Calculated properties

formula, space group, system, functional, remark, result, lab value
KNa3H2O2Cl2, Pm, -, r²SCAN+D3(BJ), -, calculated band gap 4.59 eV, -
Rh2ZnGe, No. 225, -, SOGGA, -, volume 13.2 Å³ per atom, -
Ga2Al3P5, I-4m2, -, M06, -, calculated smallest direct gap 3.086 eV, -
In3BAs3Sb, Pm, -, r²SCAN, without LO-TO splitting, highest zone-center phonon 509 cm⁻¹, -
ZrNbAl4, F-43m, -, rSCAN, -, volume 16.6 Å³ per atom, -
ordered ZnS0.4Se0.6, No. 44, -, HSE12s, -, calculated band gap 2.83 eV, "ZnS0.4Se0.6 (alloy, F-43m): band gap 2.83 eV (film, optical transmittance)"
wurtzite zinc telluride, -, -, HSE, -, calculated band gap 2.27 eV, "ZnTe (P63mc): band gap 2.3 eV (nanostructure, micro-photoluminescence of single nanowires at room temperature)"
alpha-VIr, Cmmm, "-1.5% uniaxial strain along [100], other dimensions held", HSEsol, -, calculated band gap 0.00 eV, -
Hf3Fe2Ni, No. 123, "+3% uniaxial strain along [100], other dimensions held", MACE-MPA-0 (machine-learned potential), -, lowest optical phonon at the zone centre (negative if imaginary) 53.65 cm⁻¹, -
In4AlAsBi4, R3m, -, GGA-PBEsol, without LO-TO splitting, highest zone-center phonon 262 cm⁻¹, -
4H-metallic silver, No. 194, -2% biaxial strain in the (0001) plane, GGA-PBEsol, -, "density of states within about 0.2 eV of the Fermi level 0.270 states/eV per atom; mean Fermi velocity 13.71 10⁵ m/s; mean in-plane stress, positive in tension -4.607 GPa", -
NaC2O2, No. 12, -, GGA-PBEsol, doubtful, hole mass (harmonic mean over directions) 2.764 m_e, -
silver indium ditelluride, No. 160, -, MS0, -, density of states within about 0.2 eV of the Fermi level 0.153 states/eV per atom; mean Fermi velocity 3.546 10⁵ m/s, -
Pt2BrCl5I2, No. 8, -, PET-OMAD-S+D3(BJ) (machine-learned potential), -, bulk modulus 36 GPa, -
Au4Pd3, I4/mmm, on the lattice of Au4Cu3, GGA-PBEsol, without LO-TO splitting, highest zone-center phonon 241 cm⁻¹, -
Cu2In, C2/c, +2.4% biaxial strain in the (010) plane, HSE, -, volume 15.6 Å³ per atom, -
PbRhF6, R-3, -, r²SCAN, without LO-TO splitting, highest zone-center phonon 553 cm⁻¹, -
LiSn2Br5, P-1, on the lattice of LiSn2Cl5, SevenNet-0 (machine-learned potential), -, lowest optical phonon at the zone centre (negative if imaginary) -80.15 cm⁻¹, -
FeNO2F6, No. 65, at 6 GPa, MS1, -, largest spin moment on one atom 2.293 μB, -
Ti2Pt2GeC, R3m, -, r²SCAN, -, hole mass (harmonic mean over directions) 0.495 m_e, -
Tl2MgGeS4, No. 121, -, PET-MAD-S 1.6 (machine-learned potential), without LO-TO splitting, highest zone-center phonon 388 cm⁻¹, -
W4Mo, C2/m, -, r²SCAN, -, electron-phonon coupling constant λ 0.283; electrons' mean free path at 300 K 17.21 nm, -
Zn3GaAlO6, R3m, -, MACE-MPA-0 (machine-learned potential), -, bulk modulus 159 GPa, -
Sc3Pd2Ag, No. 123, -, SG4, -, bulk modulus 109 GPa, -
TaNi4, No. 87, -, HSE, -, bulk modulus 230 GPa, -
ZrVI6, P-31m, -, rVV10, not the ground state, elastic constant C44 5.53 GPa; largest spin moment on one atom 2.539 μB; Poisson's ratio (Hill average) 0.266, -
FePt2Pd, No. 123, -, GGA-PBEsol, not the ground state; without LO-TO splitting, highest zone-center phonon 263 cm⁻¹, -
CdZnSi2SbP3, No. 1, at 2 GPa, r²SCAN, -, volume 21.5 Å³ per atom, -
ordered In0.25Al0.75Bi, No. 8, -, GAM, -, volume 37.1 Å³ per atom, -
potassium hexafluorobromate(V), No. 148, -, RS-DDH, -, calculated band gap 7.04 eV, -
LaMnAsO6, No. 149, -, PET-OMat-S (machine-learned potential), -, shear modulus (Hill average) 55.05 GPa; Young's modulus (Hill average) 146.6 GPa; elastic constant C11 259.6 GPa; elastic constant C12 118.7 GPa; elastic constant C13 90.80 GPa; elastic constant C33 200.5 GPa, -
L12-ordered Pt3Ni, -, +4.5% shear strain between [110] and [001], r²SCAN, -, lowest optical phonon at the zone centre (negative if imaginary) 107.2 cm⁻¹, -